Relaxed structures from a DFT study of Pt on Ge's site in GeSe (Pnma)

They can include metastable forms and reference structures, such as a clean host or a free molecule. Learned potentials proposed many of the starting structures, and made any amorphous part.

A periodic cell (Ge23PtSe24), relaxed in r2SCAN+rVV10 with forces of up to 0.21 eV/Å left:
48
Lattice="0 -3.7969 -9.0978 0 -11.3908 0 -10.9665 0 -4.5489" pbc="T T T"
Pt -9.992 -14.222 -12.319
Se -9.282 -8.53 -11.511
Se -9.423 -12.011 -11.449
Se -9.439 -5.035 -11.375
Ge -6.934 -12.24 -10.927
Ge -6.913 -4.718 -10.938
Ge -6.785 -8.499 -10.846
Ge -1.322 -8.553 -9.627
Se -7.214 -2.784 -9.283
Se -7.14 -10.385 -9.163
Se -7.074 -6.621 -9.153
Se -3.691 -12.38 -9.047
Se -3.794 -8.562 -9.045
Se -3.61 -4.758 -9.025
Ge -9.554 -6.644 -8.655
Ge -9.646 -2.845 -8.653
Ge -9.628 -10.378 -8.618
Ge -4.145 -10.494 -7.367
Ge -4.139 -6.651 -7.382
Ge -3.877 -2.876 -7.398
Se -9.362 -12.317 -6.968
Se -9.254 -4.732 -6.992
Se -9.354 -8.511 -6.879
Se -1.679 -10.405 -6.733
Se -1.692 -6.677 -6.707
Se -1.326 -2.84 -6.7
Ge -6.786 -4.675 -6.398
Ge -7.026 -12.153 -6.089
Ge -6.988 -8.671 -6.066
Ge -1.225 -12.235 -5.034
Ge -1.393 -8.545 -5.011
Ge -1.242 -4.838 -4.995
Se -7.117 -6.551 -4.673
Se -7.19 -2.833 -4.659
Se -3.723 -12.374 -4.523
Se -3.874 -8.59 -4.466
Se -3.747 -4.731 -4.518
Se -7.759 -10.437 -4.314
Ge -9.605 -6.525 -4.152
Ge -9.665 -2.913 -4.085
Ge -4.09 -10.512 -2.769
Ge -4.182 -6.65 -2.846
Ge -4.068 -2.862 -2.82
Se -1.605 -10.419 -2.243
Se -1.695 -6.632 -2.223
Se -1.593 -2.864 -2.228
Ge -1.195 -8.52 -0.567
Ge -1.083 -0.926 -0.594

A periodic cell (Ge47PtSe48), relaxed in r2SCAN+rVV10:
96
Lattice="-10.9665 0 9.0978 10.9665 0 9.0978 0 11.3908 9.0978" pbc="T T T"
Se -1.246 0.956 2.342
Ge -1.231 2.946 4.038
Se 3.828 0.961 4.407
Ge 1.37 0.958 5.052
Ge 1.351 4.775 5.098
Ge -4.084 0.949 6.263
Se 1.635 2.848 6.769
Se 1.638 6.663 6.804
Se -1.599 0.954 6.88
Se -1.613 4.731 6.88
Ge 4.145 2.845 7.31
Ge -1.393 2.843 8.597
Ge -1.355 6.643 8.568
Se 3.91 0.952 9.024
Se 3.904 4.734 9.022
Se 7.173 2.835 9.109
Se -3.861 6.65 9.133
Se -3.909 2.833 9.159
Se -7.626 0.956 9.4
Ge 1.417 0.954 9.602
Ge 1.404 4.686 9.608
Ge 1.343 8.386 9.606
Pt -9.827 0.958 10.511
Ge 7.08 0.95 10.78
Ge 6.832 4.732 10.82
Ge -4.141 4.751 10.848
Ge -4.123 8.563 10.829
Ge -4.125 0.949 10.891
Se 1.663 2.822 11.327
Se 1.642 6.537 11.332
Se -1.621 0.947 11.417
Se -9.441 3.185 11.386
Se -1.628 4.737 11.397
Se -1.617 8.522 11.389
Se 1.537 10.124 11.386
Ge -6.921 2.919 11.844
Ge 4.152 2.824 11.944
Ge 4.151 6.597 11.948
Ge -6.832 6.711 11.938
Ge 4.063 10.392 11.855
Ge -1.378 2.852 13.117
Ge -1.348 6.631 13.1
Ge -1.227 10.352 13.137
Se 7.204 2.815 13.636
Se -7.109 4.797 13.615
Se 3.867 8.51 13.622
Se -3.76 10.477 13.626
Se 3.867 0.954 13.665
Se -3.88 2.861 13.672
Se 3.879 4.696 13.661
Se 7.106 6.626 13.692
Se -3.855 6.662 13.684
Se -7.081 8.607 13.663
Ge 1.346 0.955 14.199
Ge 1.359 4.735 14.194
Ge 1.357 8.524 14.187
Ge -4.104 8.59 15.35
Ge -4.141 0.95 15.373
Ge 6.867 4.697 15.364
Ge -4.113 4.756 15.389
Ge 6.854 8.531 15.395
Se -1.629 0.947 15.903
Se 1.543 2.848 15.925
Se -1.601 4.772 15.921
Se 1.631 6.635 15.895
Se 9.367 8.521 15.928
Se 1.63 10.451 15.862
Se -1.621 8.564 15.975
Ge 4.142 6.642 16.422
Ge -6.817 6.659 16.426
Ge 4.136 10.453 16.395
Ge 3.954 2.714 16.697
Ge -7.022 10.587 16.694
Ge -1.267 2.851 17.599
Ge 9.704 10.441 17.604
Ge -1.367 6.65 17.661
Ge -1.395 10.45 17.693
Se 3.904 8.569 18.11
Se 3.849 4.784 18.175
Se -3.876 6.638 18.218
Se -7.113 8.518 18.177
Se 7.178 10.456 18.212
Se -3.911 10.459 18.251
Ge 1.341 4.917 18.697
Ge 1.405 8.622 18.698
Ge -4.149 8.538 19.934
Se 1.628 6.767 20.423
Se 1.665 10.476 20.425
Se -1.628 4.776 20.488
Se -1.638 8.553 20.492
Ge 4.156 10.479 21.041
Ge -1.356 6.662 22.195
Ge -1.377 10.434 22.215
Se -3.882 10.429 22.774
Ge 1.369 8.562 23.298
Se 1.535 10.455 25.025

A periodic cell (Ge23PtSe24), relaxed in r2SCAN+rVV10:
48
Lattice="0 -3.7969 -9.0978 0 -11.3908 0 -10.9665 0 -4.5489" pbc="T T T"
Ge -9.776 -10.42 -13.023
Ge -9.79 -6.616 -12.944
Pt -10.528 -14.252 -12.648
Se -9.355 -8.556 -11.378
Se -9.522 -12.26 -11.289
Se -9.419 -4.868 -11.187
Ge -6.975 -12.356 -10.974
Ge -6.801 -8.524 -10.87
Ge -6.9 -4.707 -10.919
Se -7.109 -10.465 -9.229
Se -7.032 -6.644 -9.153
Se -7.107 -2.813 -9.221
Se -3.342 -12.316 -9.075
Se -3.666 -8.516 -8.997
Se -3.397 -4.701 -8.975
Ge -9.529 -6.59 -8.79
Ge -9.595 -10.43 -8.718
Ge -9.58 -2.89 -8.724
Ge -3.978 -2.767 -7.487
Ge -4.063 -10.512 -7.43
Ge -4.035 -6.605 -7.345
Se -9.378 -12.364 -7.058
Se -9.371 -8.508 -7.018
Se -9.327 -4.75 -7.015
Se -1.662 -10.355 -6.625
Se -1.644 -6.637 -6.555
Se -1.597 -2.825 -6.602
Ge -6.915 -4.706 -6.267
Ge -7.128 -12.142 -6.048
Ge -7.12 -8.708 -6.032
Ge -1.307 -12.217 -4.949
Ge -1.425 -8.514 -4.867
Ge -1.36 -4.84 -4.761
Se -7.333 -6.61 -4.582
Se -7.356 -2.819 -4.575
Se -3.8 -12.34 -4.457
Se -3.846 -4.653 -4.46
Se -8.146 -10.459 -4.41
Se -3.919 -8.532 -4.41
Ge -4.083 -10.451 -2.718
Ge -4.132 -6.603 -2.736
Ge -4.061 -2.799 -2.714
Se -1.555 -10.401 -2.312
Se -1.655 -6.555 -2.318
Se -1.528 -2.741 -2.163
Ge -1.22 -4.74 -0.613
Ge -0.934 -0.701 -0.579
Ge -0.72 -8.726 -0.503

A periodic cell (Ge23PtSe24, charge -2), relaxed in r2SCAN+rVV10 with forces of up to 0.17 eV/Å left:
48
Lattice="0 -3.7969 -9.0978 0 -11.3908 0 -10.9665 0 -4.5489" pbc="T T T"
Ge -9.64 -6.6 -12.864
Se -9.422 -12.261 -11.421
Se -9.323 -4.701 -11.279
Se -9.213 -8.438 -11.197
Ge -6.911 -12.326 -10.949
Ge -6.852 -4.668 -10.851
Ge -6.749 -8.46 -10.767
Ge -1.218 -4.803 -9.569
Ge -1.068 -12.52 -9.466
Ge -1.245 -8.635 -9.491
Se -7.089 -10.476 -9.187
Se -7.158 -2.764 -9.191
Se -3.983 -12.469 -9.07
Se -3.803 -8.66 -9.057
Se -6.955 -6.557 -9.054
Se -3.74 -4.849 -9.065
Ge -9.482 -6.455 -8.941
Ge -9.552 -10.52 -8.661
Ge -9.615 -2.809 -8.578
Ge -4.312 -10.607 -7.436
Ge -4.152 -6.755 -7.398
Ge -4.272 -2.939 -7.426
Se -9.093 -8.581 -7.089
Se -9.229 -4.719 -6.974
Se -9.254 -12.334 -6.9
Se -1.797 -10.561 -6.761
Se -1.682 -6.741 -6.704
Se -1.776 -2.944 -6.722
Ge -6.819 -12.274 -6.18
Ge -6.629 -8.577 -6.163
Ge -6.805 -4.645 -6.224
Ge -1.355 -12.439 -5.087
Ge -1.348 -8.688 -5.072
Ge -1.309 -4.805 -5.054
Pt -9.648 -9 -4.765
Se -7.323 -10.429 -4.579
Se -7.102 -6.554 -4.573
Se -7.181 -2.786 -4.5
Se -3.805 -12.467 -4.414
Se -3.778 -8.647 -4.382
Se -3.721 -4.902 -4.34
Ge -9.613 -6.593 -4.063
Ge -4.054 -10.568 -2.7
Ge -4.04 -2.982 -2.699
Ge -3.929 -6.816 -2.605
Se -1.56 -10.554 -2.185
Se -1.449 -6.753 -2.069
Se -1.549 -2.935 -2.116

A periodic cell (Ge23PtSe24, charge -2), relaxed in r2SCAN+rVV10:
48
Lattice="0 -3.7969 -9.0978 0 -11.3908 0 -10.9665 0 -4.5489" pbc="T T T"
Ge -9.717 -10.473 -13.055
Se -9.169 -12.358 -11.556
Se -9.15 -4.731 -11.568
Se -9.278 -8.515 -11.443
Ge -6.742 -12.199 -11.004
Ge -6.744 -4.801 -10.952
Ge -6.769 -8.517 -10.92
Pt -10.529 -2.861 -10.285
Se -6.863 -2.827 -9.285
Se -7.009 -10.392 -9.195
Se -6.974 -6.647 -9.202
Se -3.785 -12.343 -9.098
Se -3.811 -4.899 -9.12
Se -3.671 -8.632 -9.002
Ge -9.483 -10.518 -8.692
Ge -9.452 -6.622 -8.744
Ge -9.16 -2.807 -8.394
Ge -4.574 -2.952 -7.668
Ge -3.977 -10.552 -7.328
Ge -3.952 -6.728 -7.316
Se -9.254 -8.554 -7.024
Se -9.052 -12.309 -6.901
Se -9.066 -4.757 -6.943
Se -1.477 -6.67 -6.757
Se -1.527 -10.562 -6.72
Se -1.936 -2.906 -6.73
Ge -6.767 -8.532 -6.319
Ge -6.355 -12.234 -6.109
Ge -6.548 -4.723 -6.1
Ge -1.274 -8.617 -5.077
Ge -1.192 -4.685 -4.988
Ge -1.199 -12.535 -4.948
Se -7.159 -10.393 -4.687
Se -4.008 -12.42 -4.579
Se -3.784 -8.559 -4.6
Se -7.208 -6.663 -4.591
Se -7.101 -2.818 -4.554
Se -3.92 -4.834 -4.475
Ge -9.64 -2.804 -4.011
Ge -4.511 -10.498 -3.038
Ge -4.279 -2.927 -2.86
Ge -4.102 -6.743 -2.814
Se -1.864 -10.482 -2.288
Se -1.722 -2.875 -2.257
Se -1.59 -6.706 -2.223
Ge -1.313 -8.675 -0.591
Ge -1.222 -4.756 -0.594
Ge -1.354 -0.906 -0.619

A periodic cell (Ge23PtSe24, charge -3, atomic moments summing to 0.6 μB), relaxed in r2SCAN+rVV10 with forces of up to 0.17 eV/Å left:
48
Lattice="0 -3.7969 -9.0978 0 -11.3908 0 -10.9665 0 -4.5489" pbc="T T T"
Ge -9.625 -10.436 -13.053
Ge -9.631 -6.57 -13.023
Pt -10.856 -14.281 -12.554
Se -9.346 -12.27 -11.387
Se -9.211 -8.505 -11.407
Se -9.335 -4.748 -11.351
Ge -6.848 -4.658 -10.956
Ge -6.876 -12.276 -10.948
Ge -6.716 -8.472 -10.838
Ge -0.864 -12.603 -9.447
Se -7.02 -10.388 -9.166
Se -6.975 -6.559 -9.176
Se -7.091 -2.788 -9.24
Se -3.494 -12.401 -9.009
Se -3.703 -8.583 -9.048
Se -3.445 -4.737 -8.983
Ge -9.508 -10.406 -8.679
Ge -9.47 -6.597 -8.729
Ge -9.558 -2.778 -8.655
Ge -4.043 -10.528 -7.395
Ge -3.984 -6.642 -7.358
Ge -4.16 -2.877 -7.442
Se -9.197 -12.297 -6.995
Se -9.22 -8.48 -6.988
Se -9.265 -4.698 -6.984
Se -1.622 -10.451 -6.662
Se -1.59 -6.65 -6.606
Se -1.787 -2.849 -6.399
Ge -6.824 -4.671 -6.282
Ge -6.72 -12.169 -6.216
Ge -6.758 -8.563 -6.245
Ge -1.362 -8.553 -4.961
Ge -1.375 -12.263 -4.871
Se -7.402 -10.382 -4.654
Se -7.17 -6.6 -4.627
Ge -1.431 -4.827 -4.605
Se -7.166 -2.76 -4.614
Se -3.87 -12.327 -4.453
Se -3.863 -8.592 -4.479
Se -3.951 -4.791 -4.549
Ge -4.145 -6.694 -2.801
Ge -4.124 -2.911 -2.816
Ge -4.134 -10.457 -2.719
Se -1.685 -6.648 -2.378
Se -1.667 -2.918 -2.379
Se -1.579 -10.422 -2.259
Ge -1.283 -4.785 -0.733
Ge -0.852 -0.683 -0.417

A periodic cell (Ge47PtSe48, charge -3, atomic moments summing to 0.6 μB), relaxed in r2SCAN+rVV10:
96
Lattice="-10.9665 0 9.0978 10.9665 0 9.0978 0 11.3908 9.0978" pbc="T T T"
Pt 0.048 0.94 1.047
Se -1.839 0.95 2.623
Ge -1.401 2.925 4.183
Se 3.865 0.96 4.431
Ge 1.386 0.961 4.986
Ge 1.384 4.767 4.984
Ge -4.153 0.945 6.368
Se 1.635 2.867 6.707
Se 1.632 6.671 6.757
Se -1.634 0.951 6.894
Se -1.639 4.741 6.872
Ge 4.142 2.882 7.262
Ge -1.331 6.736 8.455
Ge -1.368 2.863 8.587
Se 3.887 0.957 8.964
Se 3.892 4.749 9.004
Se -7.173 0.958 9.064
Se 7.352 2.764 9.115
Se -3.867 2.87 9.125
Se -3.827 6.705 9.13
Ge 1.383 0.955 9.552
Ge 1.383 4.757 9.568
Ge 1.341 8.596 9.669
Ge 6.678 0.946 10.702
Ge -4.196 0.94 10.8
Ge 6.91 4.627 10.794
Ge -4.098 4.8 10.833
Ge -4.054 8.639 10.807
Se 1.637 2.84 11.257
Se 1.624 6.615 11.3
Se -1.649 0.942 11.371
Se -9.437 2.895 11.377
Se -1.608 4.764 11.411
Se 1.527 10.412 11.398
Se -1.606 8.574 11.462
Ge -6.963 2.858 11.79
Ge 4.008 10.462 11.786
Ge 4.14 2.855 11.859
Ge 4.133 6.638 11.862
Ge -6.846 6.672 11.856
Ge -1.369 2.831 13.096
Ge -1.39 6.608 13.196
Ge -1.402 10.356 13.267
Se 3.869 0.953 13.548
Se -3.858 2.839 13.642
Se 3.862 4.74 13.567
Se -7.082 4.784 13.565
Se 7.052 6.593 13.615
Se -3.917 6.68 13.614
Se 3.886 8.533 13.561
Se -7.115 8.563 13.562
Se 7.062 2.853 13.771
Se -3.906 10.428 13.759
Ge 1.384 8.546 14.069
Ge 1.355 0.954 14.185
Ge 1.353 4.705 14.17
Ge -4.03 4.753 15.348
Ge 6.926 8.513 15.349
Ge -3.996 0.934 15.393
Ge 6.799 4.783 15.42
Ge -4.181 8.495 15.407
Se -1.572 4.822 15.734
Se -1.504 0.947 15.821
Se 1.63 6.633 15.843
Se 9.383 8.46 15.755
Se 1.64 10.442 15.797
Se 1.693 2.837 15.863
Se -1.649 8.544 15.96
Ge 4.118 6.605 16.416
Ge -6.847 6.709 16.44
Ge 4.147 10.43 16.358
Ge 4.215 2.77 16.528
Ge -6.747 10.536 16.534
Ge -1.321 6.546 17.533
Ge -1.366 10.417 17.677
Ge -0.926 2.581 17.768
Ge 10.033 10.699 17.764
Se 3.891 8.553 18.086
Se 3.877 4.729 18.162
Se -3.823 6.558 18.21
Se -7.097 8.586 18.18
Se -3.867 10.401 18.22
Se 7.335 10.509 18.223
Ge 1.35 4.704 18.742
Ge 1.383 8.546 18.658
Ge -4.103 8.458 19.914
Se 1.618 6.684 20.38
Se 1.634 10.458 20.353
Se -1.614 8.508 20.504
Se -1.611 4.708 20.565
Ge 4.139 10.448 20.956
Ge -1.368 10.439 22.189
Ge -1.387 6.664 22.291
Se -3.857 10.426 22.74
Ge 1.342 8.593 23.28
Se 1.696 10.461 24.968

A periodic cell (Ge23PtSe24, charge -3, atomic moments summing to 0.7 μB), relaxed in r2SCAN+rVV10 with forces of up to 0.13 eV/Å left:
48
Lattice="0 -3.7969 -9.0978 0 -11.3908 0 -10.9665 0 -4.5489" pbc="T T T"
Ge -9.699 -10.424 -12.959
Ge -9.921 -6.507 -12.921
Se -9.342 -12.235 -11.293
Se -9.191 -8.477 -11.273
Se -9.319 -4.709 -11.297
Ge -6.848 -12.297 -10.891
Ge -6.867 -4.686 -10.924
Ge -6.679 -8.476 -10.782
Se -7.135 -2.789 -9.187
Se -6.969 -10.426 -9.125
Se -6.929 -6.564 -9.117
Se -3.683 -8.642 -9.037
Se -3.38 -4.832 -8.958
Se -3.65 -12.489 -8.949
Ge -9.503 -10.235 -8.94
Ge -9.447 -6.562 -8.916
Ge -9.644 -2.851 -8.733
Ge -4.043 -10.544 -7.353
Ge -4.011 -6.674 -7.388
Ge -4.084 -3.074 -7.347
Se -9.358 -12.219 -7.116
Se -9.27 -8.445 -7.141
Se -9.347 -4.717 -7.049
Se -1.635 -10.54 -6.634
Se -1.607 -6.744 -6.578
Se -1.684 -2.96 -6.512
Ge -6.889 -8.534 -6.299
Ge -6.951 -4.629 -6.27
Ge -6.999 -12.183 -6.197
Ge -1.456 -12.442 -4.907
Ge -1.442 -8.653 -4.881
Ge -1.462 -4.805 -4.743
Se -7.617 -10.321 -4.61
Se -7.278 -6.589 -4.647
Se -7.44 -2.744 -4.62
Se -3.957 -12.437 -4.461
Se -3.966 -8.674 -4.483
Se -3.978 -4.903 -4.512
Pt -10.126 -9.693 -4.344
Ge -4.188 -6.788 -2.791
Ge -4.13 -2.993 -2.775
Ge -4.199 -10.594 -2.721
Se -1.686 -10.521 -2.323
Se -1.671 -6.752 -2.312
Se -1.687 -2.941 -2.338
Ge -1.258 -4.783 -0.721
Ge -1.202 -8.764 -0.616
Ge -0.074 -0.352 -0.605

A periodic cell (Ge47PtSe48, charge -3, atomic moments summing to 0.7 μB), relaxed in r2SCAN+rVV10:
96
Lattice="-10.9665 0 9.0978 10.9665 0 9.0978 0 11.3908 9.0978" pbc="T T T"
Se -1.75 0.882 2.425
Ge -1.381 2.774 4.063
Se 3.884 0.969 4.517
Ge 1.388 0.943 5.052
Ge 1.381 4.763 5.069
Ge -4.133 0.924 6.364
Se 1.643 2.857 6.771
Se 1.629 6.687 6.812
Se -1.623 0.935 6.927
Se -1.637 4.702 6.874
Ge 4.146 2.879 7.329
Ge -1.348 6.723 8.463
Ge -1.392 2.858 8.607
Se 3.869 0.967 9.033
Se 3.888 4.78 9.046
Se -7.534 1.024 9.112
Se 7.263 2.74 9.113
Se -3.858 6.671 9.088
Se -3.897 2.845 9.18
Ge 1.368 0.953 9.584
Ge 1.376 4.775 9.605
Ge 1.302 8.624 9.78
Ge 6.727 0.852 10.738
Ge -4.168 8.632 10.726
Ge 6.903 4.611 10.795
Ge -4.122 4.809 10.836
Ge -4.131 0.959 10.926
Se 1.642 2.853 11.281
Se 1.643 6.618 11.348
Se -1.621 0.958 11.446
Se -1.628 4.79 11.41
Se -1.665 8.567 11.413
Se -9.39 2.962 11.509
Se 1.567 10.402 11.523
Ge 4.171 2.864 11.84
Ge -6.898 2.893 11.908
Ge -6.806 6.691 11.942
Ge 4.169 6.662 11.882
Ge 4.028 10.435 11.896
Ge -1.352 2.889 13.141
Ge -1.371 6.697 13.123
Ge -1.397 10.412 13.163
Se 3.907 4.75 13.547
Se 3.885 0.97 13.553
Se 7.081 6.562 13.648
Se 3.933 8.504 13.642
Se -7.125 8.591 13.622
Se 7.077 2.804 13.74
Se -3.849 2.867 13.709
Se -7.076 4.803 13.659
Se -3.875 6.658 13.73
Se -3.9 10.405 13.779
Ge 1.385 1.042 14.064
Ge 1.392 4.792 14.091
Ge 1.421 8.574 14.081
Ge -4.02 0.915 15.431
Ge 6.822 4.717 15.408
Ge 6.958 8.488 15.396
Ge -4.021 4.742 15.455
Ge -4.135 8.51 15.473
Se -1.504 1.003 15.762
Se 1.679 2.91 15.754
Se 9.401 8.476 15.812
Se 1.678 10.44 15.837
Se -1.525 4.792 15.921
Se 1.639 6.634 15.855
Se -1.623 8.556 16.025
Ge 4.106 6.605 16.448
Ge -6.846 6.743 16.484
Ge 4.214 10.431 16.458
Ge 4.139 2.794 16.557
Ge -6.844 10.592 16.622
Ge -1.014 2.635 17.643
Ge -1.311 6.613 17.661
Ge -1.389 10.438 17.732
Se 3.867 8.53 18.146
Se 3.839 4.73 18.2
Se -7.146 8.625 18.216
Se 7.206 10.445 18.183
Se -3.828 6.592 18.256
Se -3.894 10.439 18.308
Pt 0.853 1.434 18.609
Ge 1.369 8.547 18.716
Ge 1.339 4.718 18.849
Ge -4.123 8.476 19.98
Se 1.642 10.464 20.393
Se -1.605 4.667 20.536
Se 1.652 6.723 20.461
Se -1.623 8.511 20.551
Ge 4.158 10.45 20.978
Ge -1.373 6.608 22.287
Ge -1.368 10.423 22.253
Se -3.858 10.421 22.778
Ge 1.306 8.517 23.251
Se 1.666 10.486 24.86
Ge -0.26 10.975 26.68

A periodic cell (Ge23PtSe24, charge -1, atomic moments summing to 0.7 μB), relaxed in r2SCAN+rVV10 with forces of up to 0.22 eV/Å left:
48
Lattice="0 -3.7969 -9.0978 0 -11.3908 0 -10.9665 0 -4.5489" pbc="T T T"
Ge -9.672 -6.571 -12.906
Se -9.503 -12.258 -11.392
Se -9.202 -8.468 -11.306
Se -9.321 -4.71 -11.285
Ge -6.993 -12.342 -10.983
Ge -6.743 -8.476 -10.76
Ge -6.868 -4.689 -10.836
Ge -1.277 -8.568 -9.575
Ge -1.256 -4.762 -9.605
Se -7.097 -10.474 -9.196
Se -7.144 -2.757 -9.193
Se -3.728 -12.427 -8.967
Se -3.776 -8.618 -9.013
Se -6.999 -6.588 -9.041
Se -3.747 -4.814 -9.013
Ge -9.52 -6.461 -8.907
Ge -9.578 -10.463 -8.726
Ge -9.622 -2.807 -8.655
Ge -4.137 -10.521 -7.331
Ge -4.119 -6.722 -7.341
Ge -4.141 -2.949 -7.32
Se -9.238 -8.561 -7.062
Se -9.376 -12.313 -6.973
Se -9.306 -4.702 -7.011
Se -1.667 -10.505 -6.723
Se -1.645 -6.7 -6.686
Se -1.678 -2.911 -6.689
Ge -6.882 -4.625 -6.277
Ge -6.99 -12.191 -6.217
Ge -6.78 -8.536 -6.241
Ge -1.36 -12.398 -5.03
Ge -1.352 -8.615 -5.017
Ge -1.327 -4.786 -5.006
Pt -9.894 -9.076 -4.719
Se -7.594 -10.317 -4.592
Se -7.169 -6.552 -4.634
Se -7.248 -2.748 -4.58
Se -3.872 -12.416 -4.502
Se -3.853 -8.61 -4.49
Se -3.806 -4.834 -4.435
Ge -9.648 -6.597 -4.031
Ge -4.228 -10.519 -2.817
Ge -4.134 -6.744 -2.759
Ge -4.164 -2.917 -2.781
Se -1.728 -10.516 -2.24
Se -1.616 -6.703 -2.167
Se -1.666 -2.877 -2.162
Ge -1.258 -8.664 -0.605

A periodic cell (Ge47PtSe48, charge -1, atomic moments summing to 0.7 μB), relaxed in r2SCAN+rVV10:
96
Lattice="-10.9665 0 9.0978 10.9665 0 9.0978 0 11.3908 9.0978" pbc="T T T"
Se -1.645 0.938 2.308
Ge -1.341 2.852 3.969
Se 3.846 0.993 4.445
Ge 1.363 0.993 5.011
Ge 1.346 4.799 5.074
Ge -4.144 0.969 6.259
Se -1.643 0.969 6.844
Se 1.609 2.878 6.763
Se -1.627 4.759 6.846
Se 1.609 6.684 6.787
Ge 4.108 2.89 7.318
Ge -1.385 2.862 8.54
Ge -1.353 6.658 8.557
Se 3.864 0.97 9.007
Se 3.854 4.776 9.047
Se -7.425 1.089 9.076
Se -3.903 2.86 9.137
Se -3.869 6.664 9.096
Se 7.17 2.824 9.157
Ge 1.373 0.963 9.582
Ge 1.352 4.766 9.612
Ge 1.298 8.634 9.754
Ge -4.165 0.946 10.84
Ge 6.832 0.948 10.84
Ge 6.831 4.734 10.798
Ge -4.173 4.786 10.821
Ge -4.153 8.555 10.8
Se 1.608 2.847 11.296
Se -1.644 0.958 11.366
Se -9.529 2.934 11.367
Se -1.649 4.76 11.373
Se 1.607 6.613 11.354
Se -1.648 8.553 11.401
Se 1.527 10.462 11.409
Ge -7.017 2.879 11.802
Ge 3.973 10.467 11.812
Ge 4.109 2.861 11.869
Ge 4.114 6.64 11.904
Ge -6.865 6.71 11.936
Ge -1.365 2.856 13.072
Ge -1.345 6.649 13.082
Ge -1.356 10.451 13.112
Se 3.877 0.937 13.553
Se 3.821 4.73 13.596
Se -7.131 4.77 13.585
Se 7.118 6.654 13.646
Se 3.896 8.549 13.589
Se -3.862 2.866 13.653
Se 7.097 2.867 13.654
Se -3.834 6.618 13.737
Se -7.072 8.605 13.66
Se -3.872 10.433 13.688
Ge 1.384 8.617 14.013
Ge 1.371 0.865 14.096
Ge 1.297 4.827 14.147
Ge -4.14 0.955 15.336
Ge -4.038 4.706 15.432
Ge 6.838 4.764 15.353
Ge -4.127 8.538 15.415
Ge 6.843 8.552 15.351
Se 1.848 2.78 15.72
Se 1.602 6.683 15.827
Se 1.596 10.469 15.792
Se -1.618 0.916 15.88
Se 9.348 8.55 15.941
Se -1.504 4.705 15.975
Se -1.624 8.552 15.961
Ge 4.096 6.673 16.381
Ge 4.085 10.467 16.378
Ge -6.867 6.719 16.476
Ge -6.914 10.569 16.541
Ge 4.406 2.853 16.58
Ge -1.201 2.737 17.587
Ge 9.635 10.439 17.646
Ge -1.321 6.654 17.678
Ge -1.392 10.458 17.655
Pt 1.207 2.35 18.037
Se 3.846 8.571 18.085
Se 3.913 4.831 18.158
Se -3.861 6.627 18.176
Se -7.154 8.604 18.192
Se -3.913 10.459 18.203
Se 7.114 10.452 18.213
Ge 1.378 4.812 18.679
Ge 1.357 8.566 18.751
Ge -4.174 8.529 19.879
Se -1.631 4.749 20.448
Se -1.65 8.554 20.443
Se 1.645 10.482 20.406
Se 1.63 6.786 20.519
Ge 4.166 10.437 20.979
Ge -1.334 6.653 22.141
Ge -1.359 10.444 22.158
Se -3.862 10.447 22.733
Ge 1.379 8.563 23.255
Se 1.595 10.464 24.973

A periodic cell (Ge23PtSe24, charge +1, atomic moments summing to 0.8 μB), relaxed in r2SCAN+rVV10:
48
Lattice="0 -3.7969 -9.0978 0 -11.3908 0 -10.9665 0 -4.5489" pbc="T T T"
Ge -9.745 -10.424 -13.079
Ge -9.742 -6.627 -13.05
Pt -10.496 -14.227 -12.728
Se -9.52 -12.288 -11.359
Se -9.35 -8.539 -11.426
Se -9.464 -4.814 -11.316
Ge -6.965 -12.369 -11.008
Ge -6.917 -4.656 -10.993
Ge -6.814 -8.519 -10.936
Se -7.123 -10.457 -9.29
Se -7.06 -6.593 -9.258
Se -7.111 -2.812 -9.248
Se -3.449 -12.392 -9.052
Se -3.716 -8.572 -9.044
Se -3.453 -4.739 -9.036
Ge -9.536 -6.567 -8.764
Ge -9.589 -10.425 -8.736
Ge -9.572 -2.883 -8.718
Ge -4.01 -2.869 -7.468
Ge -4.094 -10.523 -7.425
Ge -4.087 -6.65 -7.409
Se -9.367 -12.357 -7.07
Se -9.359 -8.497 -7.069
Se -9.274 -4.733 -7.006
Se -1.673 -10.399 -6.697
Se -1.673 -6.676 -6.683
Se -1.58 -2.859 -6.665
Ge -6.867 -4.705 -6.271
Ge -7.095 -12.14 -6.098
Ge -7.086 -8.678 -6.091
Ge -1.276 -12.247 -5.014
Ge -1.394 -8.539 -4.975
Ge -1.266 -4.859 -4.947
Se -7.301 -6.615 -4.596
Se -7.298 -2.798 -4.595
Se -3.762 -12.405 -4.502
Se -8.095 -10.422 -4.489
Se -3.873 -8.563 -4.461
Se -3.736 -4.747 -4.416
Ge -4.105 -10.505 -2.8
Ge -4.086 -6.69 -2.732
Ge -4.012 -2.846 -2.73
Se -1.575 -10.445 -2.357
Se -1.577 -6.656 -2.182
Se -1.483 -2.8 -2.158
Ge -0.955 -8.731 -0.601
Ge -0.987 -0.76 -0.617
Ge -1.234 -4.758 -0.515
